Q: What does BEEF-vdW give for orthorhombic PdFe (Fddd, No. 70)?
A: The net moment is 1.7 μB per atom.
Experimentally, PdFe (disordered fcc, Fm-3m) has a saturation moment per atom of 1.5 μB (298 K, atomically disordered).

Task: estimate the DFT-PBEsol result for tetragonal Cr₂Sr₂OS₂F₂ (I4/mmm, No. 139) (P = 12 GPa).
Answer: net moment 0.3 μB per atom

Task: estimate the rMS-RPBEl result for cubic Ga₄Mn (Im3̄m, No. 229) ((111)-plane biaxial strain: +2%).
Answer: net moment 0.0 μB per atom

Q: What does BEEF-vdW give for rhombohedral AlRuBiLaO₆ (R3, No. 146) (P = 6 GPa)?
A: The net moment is 0.1 μB per atom.

Q: What does DFT-HSE06 give for HfNi5 (F-43m)?
A: The net moment is 0.3 μB per atom.

Task: estimate the DFT-r2SCAN result for rhombohedral VMgCl₆ (R3̄, No. 148).
Answer: net moment 0.1 μB per atom

Task: estimate the DFT-r2SCAN result for tetragonal AuMnSc₂C (P4/mmm, No. 123) (P = 6 GPa) (remark: not the ground state).
Answer: net moment 0.6 μB per atom

Task: estimate the AM05+SOC result for tetragonal NiPtCo₂ (I4/mmm, No. 139) ((100)-plane biaxial strain: -2%).
Answer: net moment 1.1 μB per atom

Q: What does PBEsol+SOC give for monoclinic NiCoIr₂ (C2/m, No. 12) (+1.5% strain applied along the [100] axis)?
A: The net moment is 0.6 μB per atom.

Task: estimate the DFT-PBEsol result for HfRh2Co (P4/mmm).
Answer: net moment 0.1 μB per atom

Task: estimate the DFT-HSE06 result for tetragonal NbTiO₄ (I4̄m2, No. 119) (+2% [001] uniaxial strain, lateral dimensions fixed).
Answer: net moment 0.2 μB per atom

Q: What does DFT-r2SCAN give for B19 TiAu (Pmma) (+1% biaxial strain in the (001) plane)?
A: The net moment is 0.6 μB per atom.

Task: estimate the DFT-HSE06 result for CoPtF6 (R-3).
Answer: net moment 0.4 μB per atom

Task: estimate the r2SCAN+rVV10 result for monoclinic Cu₆Pt₃NiCo₂ (C2/m, No. 12).
Answer: net moment 0.4 μB per atom

Q: What does DFT-HSE06 give for Zr2CrFe3 (R-3m) (remark: not the ground state)?
A: The net moment is 1.5 μB per atom.

Task: estimate the LDA+U result for beta-ErH₂ (Fm3̄m, No. 225) ((110)-plane biaxial strain: +1%).
Answer: net moment 0.9 μB per atom

Task: estimate the LAK result for Cu2NiSiO4 (P2/m) (-0.8% uniaxial strain along [001]).
Answer: net moment 0.2 μB per atom

Q: What does rVV10 give for trigonal MoNb₂ZrS₈ (P3m1, No. 156) (remark: doubtful: two programs disagree under rVV10)?
A: The net moment is 0.1 μB per atom.

Task: estimate the DFT-PBEsol result for rhombohedral Au₃Co (R3̄m, No. 166).
Answer: net moment 0.5 μB per atom

Q: What does BLYP give for MnNiF6 (R-3)?
A: The net moment is 0.6 μB per atom.
Experimentally, it has a saturation moment per atom of 0.569 μB (LiSbF6 type, 4.2 K, magnetization vs 1/H).

Task: estimate the mTASK result for trigonal Mn₂ZrO₆ (P3̄1m, No. 162) (remark: not the ground state).
Answer: net moment 0.7 μB per atom

Task: estimate the mBEEF result for tetragonal perovskite RuSrO₃ (I4/mcm, No. 140) (-1% strain applied along the [001] axis).
Answer: net moment 0.4 μB per atom
Experiment gives unstrained RuSrO3 (orthorhombic perovskite, Pnma) a saturation moment per atom of 0.32 μB (single crystal, magnetization).

Q: What does optPBE-vdW give for inverse Heusler SnRuMn₂?
A: The net moment is 1.8 μB per atom.

Q: What does DFT-PBEsol give for VFe2Si (Fm-3m) (at 7.5 GPa)?
A: The net moment is 0.2 μB per atom.

Task: estimate the r2SCAN+rVV10 result for monoclinic NiCuGe₃O₈ (Cm, No. 8).
Answer: net moment 0.2 μB per atom

Q: What does DFT-r2SCAN give for tetragonal Au₈CrZr (P4/m, No. 83)?
A: The net moment is 0.4 μB per atom.

Task: estimate the DFT-HSE06 result for tetragonal Al₂GaFe₃ (P4/mmm, No. 123) ((001)-plane biaxial strain: -3.6%) (remark: doubtful: the cell isn't fully relaxed).
Answer: net moment 0.9 μB per atom

Task: estimate the DFT-HSE06 result for rhombohedral NiPdCl₆ (R3̄, No. 148) (remark: not the ground state).
Answer: net moment 0.2 μB per atom

Task: estimate the optPBE-vdW result for monoclinic PtPdFe₂Mn₂ (P2/m, No. 10) (remark: not the ground state).
Answer: net moment 2.2 μB per atom

Task: estimate the DFT-PBEsol result for hexagonal FeSi (P6/mmm, No. 191).
Answer: net moment 0.6 μB per atom
When FeSi (phase not stated) is measured, the saturation moment per atom is 0.1 μB (5 K, disordered alloy, per Fe atom, magnetisation measurements).

Task: estimate the WC result for MnCoRuSn (Pmmm).
Answer: net moment 1.0 μB per atom

Task: estimate the DFT-PBEsol result for rhombohedral MoLi₂NaF₆ (R3̄, No. 148) (+1.5% strain applied along the [0001] axis).
Answer: net moment 0.3 μB per atom